DFT results

At the PBE level, C14 ZrFe2 (space group P63/mmc) (at 4.5 GPa) shows an average DOS within approximately ±0.4 eV of the Fermi level of 0.970 states/eV per atom, an electron spin polarization in an energy window around E_F of -9.94 % and a largest local magnetic moment (spin contribution) of 1.790 Bohr magnetons. Experiment gives ZrFe2 (MgCu2 type, Fd-3m) at ambient pressure an ordered moment of 1.56 μB (for Fe).

At the PBEsol level, Fe₈Hf₃Ta (space group P3m1, No. 156) shows an average DOS within approximately ±0.4 eV of the Fermi level of 1.021 states/eV per atom, an electron spin polarization in an energy window around E_F of -8.60 % and a largest local magnetic moment (spin contribution) of 1.719 Bohr magnetons. Experimentally, Fe8Hf3Ta (P63/mmc) has an ordered moment of 1.02 μB (for Fe, 2 K, neutron powder diffraction).

According to r2SCAN, ordered W₀.₅Mo₀.₅Al₅ (space group P312, No. 149) (ε_biax = +2% in the (10-10) plane) has an average DOS within approximately ±0.4 eV of the Fermi level of 0.190 states/eV per atom.

According to PBE, Os3NiSb3As5 (space group Pm) (-3% biaxial strain in the (001) plane, other dimensions held) has an average DOS within approximately ±0.4 eV of the Fermi level of 0.255 states/eV per atom, a total energy per atom referenced to zero strain of 35.48 meV atom⁻¹ and a mean in-plane stress (negative in compression) of -10.76 GPa.

At the PBEsol level, CaCo2Zn9 (space group P6/mmm) (remark: doubtful: the average over energy may be far from the value at the Fermi level itself, and can even change the other way) shows an average DOS within approximately ±0.4 eV of the Fermi level of 0.537 states/eV per atom.

According to PBEsol, ZrHf7Si8 (space group Cmmm) has an average DOS within approximately ±0.4 eV of the Fermi level of 0.482 states/eV per atom.

According to PBEsol, vanadium dioxide (space group I4/mmm, No. 139) (spin polarisation off) has an average DOS within approximately ±0.4 eV of the Fermi level of 0.686 states/eV per atom and an energy relative to the ferromagnetically initialized configuration of 33.35 meV per V atom.

At the PBE level, lithium iron arsenide (space group P4/nmm, No. 129) (spin polarisation off) shows an average DOS within approximately ±0.4 eV of the Fermi level of 0.633 states/eV per atom and an energy relative to the ferromagnetically initialized state of 4.15 meV per Fe atom.